{"formula": "BaZrSi3O9", "sg": "P-6c2, no. 188", "case": "(0001)-plane biaxial strain: -3%", "xc": "PET-MAD-S 1.6+D3(BJ) (machine-learned potential)", "volume [Å³/atom]": 13.7}
{"formula": "Na2Zn2O3", "sg": "P21/c", "case": "-3.6% biaxial strain in the (100) plane", "xc": "CHGNet 0.3.0 (machine-learned potential)", "volume [Å³/atom]": 12.8, "measured": "unstrained Na2Zn2O3 (P21/c): volume 12.91 Å³/atom (diffraction)"}
{"formula": "half-Heusler YNiBi", "xc": "MACE-MPA-0 (machine-learned potential)", "longitudinal speed of sound in a polycrystal [km/s]": 4.394, "transverse speed of sound in a polycrystal [km/s]": 2.446, "elastic Debye temperature [K]": 285.5}
{"formula": "CaMnSSe", "sg": "Cm, no. 8", "case": "uniaxial strain ∥ [100]: -1.6%", "xc": "GGA-PBE", "net magnetic moment [μB/atom]": 0.00}
{"formula": "In2GaAlO6", "sg": "P-6m2, no. 187", "case": "(11-20)-plane biaxial strain: +1%", "xc": "GGA-PBEsol", "mean electron effective mass [m_e]": 0.23}
{"formula": "ordered Hf0.25Ti0.75Si", "sg": "Pmmm, no. 47", "case": "(001)-plane biaxial strain: +3%", "xc": "r²SCAN", "calculated band gap [eV]": 0.00}
{"formula": "zinc-blende CdS", "sg": "F-43m, no. 216", "case": "P = 1 GPa", "xc": "GGA-PBEsol", "remark": "without LO-TO splitting", "highest zone-center phonon frequency [cm-1]": 240, "measured": "CdS (F-43m): highest zone-centre phonon 246 cm⁻¹ (film, 4.1 nm, 100 K, in situ resonant Raman)"}
{"formula": "GaBiTe4", "sg": "P2/m, no. 10", "xc": "PBE+D3(BJ)", "mean distance from the Bi site to its 6 nearest neighbours [Å]": 3.172}
{"formula": "AgSbS2", "sg": "R3m, no. 160", "xc": "r²SCAN", "remark": "doubtful", "mean electron effective mass [m_e]": 4.01}
{"formula": "NbMoS3Se", "sg": "P3m1, no. 156", "case": "P = 1.5 GPa", "xc": "optB88-vdW", "volume [Å³/atom]": 19.1}
{"formula": "K2Te", "sg": "Fm-3m, no. 225", "case": "(110)-plane biaxial strain: +1%", "xc": "PBE0@PBE", "calculated smallest direct gap [eV]": 3.522}
{"formula": "ordered Sn0.125Si0.375Ge0.5", "sg": "Pmm2, no. 25", "case": "(001)-plane biaxial strain: +2%, cell clamped out of plane", "xc": "GFN1-xTB (tight binding)", "energy relative to the unstrained cell [meV/atom]": 9.407, "mean in-plane stress, positive in tension [GPa]": 2.961}
{"formula": "Ga3Al3N5P", "sg": "Cm", "xc": "MACE-MPA-0 (machine-learned potential)", "lowest optical phonon at the zone centre (negative if imaginary) [cm⁻¹]": 127.8}
{"formula": "Si8CGe7", "sg": "Amm2", "case": "+2% uniaxial strain along [100]", "xc": "LDA", "density of states within about 0.4 eV of the Fermi level [states/eV per atom]": 0.074}
{"formula": "NbWMoS6", "sg": "Cm, no. 8", "case": "(100)-plane biaxial strain: -1%", "xc": "optB86b-vdW", "density of states within about 0.2 eV of the Fermi level [states/eV per atom]": 0.348}
{"formula": "SrAl2ZrO6", "sg": "R32", "case": "at 12 GPa", "xc": "rigid-ion Morse (force field)", "volume [Å³/atom]": 9.8}
{"formula": "Ba3WO6", "sg": "R-3", "xc": "WC", "remark": "doubtful: it includes the strain energy of another functional's geometry", "formation energy [eV/atom]": -2.70}
{"formula": "Hf4TiCN4", "sg": "R3m, no. 160", "case": "(10-10)-plane biaxial strain: -3%", "xc": "SevenNet-0 (machine-learned potential)", "volume [Å³/atom]": 11.1}
{"formula": "ordered Cd0.75Hg0.25Te", "sg": "P3m1, no. 156", "xc": "GGA-PBEsol", "remark": "without LO-TO splitting", "highest zone-center phonon frequency [cm-1]": 156}
{"formula": "Ge3Si2C", "sg": "P3m1, no. 156", "xc": "GGA-PBEsol", "density of states within about 0.2 eV of the Fermi level [states/eV per atom]": 0.084}
{"formula": "Hf5N5O2", "sg": "C2/m", "xc": "GGA-PBEsol", "volume [Å³/atom]": 11.3}
{"formula": "SrB6", "sg": "Pm-3m, no. 221", "xc": "MACE-MPA-0 (machine-learned potential)", "bulk modulus [GPa]": 160}
{"formula": "K2Ca2AsBi", "sg": "P4mm, no. 99", "xc": "LAK", "lowest optical phonon at the zone centre (negative if imaginary) [cm⁻¹]": 50.76}
{"formula": "NbNiAl2", "sg": "I-4m2, no. 119", "case": "uniaxial strain ∥ [100]: +2%", "xc": "GGA-PBE", "volume [Å³/atom]": 14.9}